Calculated properties

r²SCAN+rVV10 predicts that AtBiO (R-3m, No. 166) has a mean atomic volume of 26.4 Å³/atom.
r²SCAN+rVV10 gives NaPbLaCl6 (P-6) a mean atomic volume of 24.3 Å³/atom.
r²SCAN+rVV10 predicts that Ba2HgI2O2 (C2/m, No. 12) has a mean atomic volume of 28.7 Å³/atom.
r2SCAN meta-GGA gives Li2MgSiS4 (I-42m) a mean atomic volume of 20.0 Å³/atom.
r2SCAN meta-GGA predicts that chalcopyrite BeGeP2 has a mean atomic volume of 17.5 Å³/atom.
r2SCAN meta-GGA predicts that As3Cd3Cs2 (P4/nmm, No. 129) has a mean atomic volume of 30.6 Å³/atom.
r²SCAN+rVV10 predicts that sodium amide (Ama2, No. 40) has a mean atomic volume of 8.7 Å³/atom. In the lab, NaNH2 (Fddd) shows a volume of 11.79 Å³/atom (diffraction).
r2SCAN meta-GGA gives GeIn5Y2 (Pmmm, No. 47) a mean atomic volume of 23.8 Å³/atom.